Simulation summary

formula & symmetry & case & method & remark & energy of formation [eV/atom] & measured \\
\hline
GaP & - & - & r²SCAN & doubtful: it includes the strain energy of another functional's geometry & -0.52 & formation enthalpy = -103 kJ/mol (from red phosphorus, at 298 K, by solution calorimetry in liquid tin) \\
monoclinic Ge$_{7}$SSe$_{3}$Te$_{3}$ & Cm & - & vdW-DF-cx & doubtful: it includes the strain energy of another functional's geometry & -0.21 & - \\
monoclinic N$_{3}$Nb$_{2}$V & C2/m & - & PET-MAD-S 1.6 (machine-learned potential) & - & -1.16 & - \\
monoclinic CGePb$_{4}$ & Cm & - & MS2 & doubtful: it includes the strain energy of another functional's geometry & 0.65 & - \\
orthorhombic AlGa$_{2}$P$_{3}$ & Cmc2$_{1}$ & ordered Cmc21 structure with 56% unlike-atom pairs & r²SCAN & doubtful: it includes the strain energy of another functional's geometry & -0.58 & - \\
tetragonal BiGa$_{5}$Sb$_{4}$ & I$\bar{4}$m2 & - & GGA-PBE & - & -0.12 & - \\
monoclinic MoTe$_{8}$W$_{3}$ & Pm & - & GGA-PBE & doubtful: it includes the strain energy of another functional's geometry & -0.04 & - \\
rhombohedral MgMnSe$_{2}$ & R3m & - & GGA-PBE & not the ground state & -0.82 & - \\
rhombohedral MgS$_{6}$Sb$_{2}$Ti & R3 & - & AM05 & doubtful: it includes the strain energy of another functional's geometry & -0.74 & - \\
orthorhombic K$_{2}$O$_{2}$Pd & Immm & - & GGA-PBE & - & -1.12 & - \\
cubic Mg$_{2}$S$_{6}$ScTa & Fm$\bar{3}$m & - & DFT-LDA & doubtful: it includes the strain energy of another functional's geometry & -0.94 & - \\
monoclinic PdSi$_{4}$Ta$_{3}$ & Pm & - & vdW-DF-cx & doubtful: it includes the strain energy of another functional's geometry & -0.31 & - \\
monoclinic C$_{2}$Fe$_{3}$Ni$_{3}$ & C2 & - & r²SCAN & doubtful: it includes the strain energy of another functional's geometry & 0.12 & - \\
rhombohedral CMgN$_{2}$ & R$\bar{3}$m & - & GGA-PBE & - & -0.65 & formation enthalpy = -61 kcal/mol (298 K) \\
monoclinic HfNa$_{2}$O$_{4}$Sn & Cm & - & MACE-MPA-0 (machine-learned potential) & doubtful: it includes the strain energy of another functional's geometry & -2.05 & - \\
CoRh & P-6m2 & - & MACE-MPA-0 (machine-learned potential) & - & 0.05 & - \\
orthorhombic CdHg$_{2}$STe$_{2}$ & Imm2 & - & GGA-PBE & - & -0.33 & - \\
tetragonal KMgSb & P4/nmm & - & r²SCAN & - & -0.74 & - \\
VNbCP & R3m & - & GGA-PBE & - & -0.61 & - \\
6H-SiC & P63mc & - & MACE-MPA-0 (machine-learned potential) & - & -0.28 & formation enthalpy = -65.2 kJ/mol (6H, 298 K) \\
tetragonal CaO$_{6}$PbRu$_{2}$ & I$\bar{4}$2m & - & SevenNet-0 (machine-learned potential) & - & -1.38 & - \\
rhombohedral InN$_{2}$Sc & R$\bar{3}$m & - & GGA-PBE & - & -0.77 & - \\
Ti2Nb3CrN6 & P3m1 & - & GGA-PBEsol & - & -1.36 & - \\
orthorhombic Co$_{3}$Pd$_{2}$RuSi$_{3}$ & Amm2 & - & optB88-vdW & doubtful: it includes the strain energy of another functional's geometry & -0.37 & - \\
monoclinic BrLa$_{3}$Se$_{4}$ & C2/m & - & SevenNet-l3i5 (machine-learned potential) & - & -1.93 & - \\
tetragonal LuPtSn$_{2}$ & P4/mmm & - & GGA-PBEsol & - & -0.63 & - \\
orthorhombic Al$_{8}$CuIr$_{2}$Ni & C222 & - & GGA-PBEsol & - & -0.48 & - \\
WSSe & P-3m1 & - & MS2 & doubtful: it includes the strain energy of another functional's geometry & -0.69 & - \\
tetragonal HfO$_{6}$Sn$_{2}$Zr & P4/mmm & - & LAK & doubtful: it includes the strain energy of another functional's geometry & -2.61 & - \\
NbRu & P4/mmm & - & GGA-PBE & - & -0.19 & - \\
monoclinic C$_{3}$Ge$_{3}$Si$_{5}$Zr & Pm & - & PET-OMat-S (machine-learned potential) & - & 0.22 & - \\
orthorhombic CNTaW & Pmm2 & - & GGA-PBE & doubtful: it includes the strain energy of another functional's geometry & -0.63 & - \\